DFT results

Crystal  Space group  Functional  Result  experiment
tetragonal magnesium gallium aluminum sulfide MgGaAlS$_{4}$  I$\bar{4}$, tetragonal  AFQMC on the volume (with the RPA's size correction)  B$_{AFQMC}$ 44.6 GPa; V$_{AFQMC}$ 21.79 A^3/atom; relative AFQMC correction to the equilibrium volume -1.6 %  -
monoclinic ordered CuBSe$_{1.5}$S$_{0.5}$  C2, monoclinic  AFQMC on the volume (with the RPA's size correction)  B$_{AFQMC}$ 102.9 GPa; V$_{AFQMC}$ 16.09 A^3/atom; relative AFQMC correction to the equilibrium volume -0.3 %  -
MgCdZn2Se4  I-42m  AFQMC on the volume (with the RPA's size correction)  B$_{AFQMC}$ 59.5 GPa; V$_{AFQMC}$ 24.77 A^3/atom; relative AFQMC correction to the equilibrium volume -1.1 %  -
rhombohedral CdTiO$_{3}$  -  AFQMC on the volume (with the RPA's size correction)  B$_{AFQMC}$ 170 GPa; V$_{AFQMC}$ 11.73 A^3/atom; relative AFQMC correction to the equilibrium volume -0.8 %  volume = 11.85 Å³/atom (diffraction); CdTiO3 (perovskite, Pnma): bulk modulus = 212 GPa (isotropic aggregate)
rhombohedral ScGa(BO$_{3}$)$_{2}$  R$\bar{3}$, rhombohedral  AFQMC on the volume (with the RPA's size correction)  B$_{AFQMC}$ 182.5 GPa; V$_{AFQMC}$ 9.27 A^3/atom; relative AFQMC correction to the equilibrium volume -0.1 %  -
BaAlSi5O2N7  P1  AFQMC on the volume (with the RPA's size correction)  B$_{AFQMC}$ 158.8 GPa; V$_{AFQMC}$ 12.25 A^3/atom; relative AFQMC correction to the equilibrium volume 0.2 %  -
Al4C2SeS  I-4  AFQMC on the volume (with the RPA's size correction and r²SCAN's curve)  B$_{AFQMC}$ 113.7 GPa; V$_{AFQMC}$ 15.85 A^3/atom  -
AgMgGaSe3  Cm  AFQMC on the volume (with the RPA's size correction)  B$_{AFQMC}$ 54.2 GPa; V$_{AFQMC}$ 25.06 A^3/atom; relative AFQMC correction to the equilibrium volume 0.0 %  -
monoclinic Mg$_{2}$AsF  P2$_{1}$/m, monoclinic  AFQMC on the volume (with the RPA's size correction)  B$_{AFQMC}$ 42.2 GPa; V$_{AFQMC}$ 16.90 A^3/atom; relative AFQMC correction to the equilibrium volume -0.5 %  -
monoclinic CaY$_{2}$Te$_{2}$Se$_{2}$  P2/m, monoclinic  AFQMC on the volume (with the RPA's size correction and r²SCAN's curve)  B$_{AFQMC}$ 40.5 GPa; V$_{AFQMC}$ 31.20 A^3/atom  -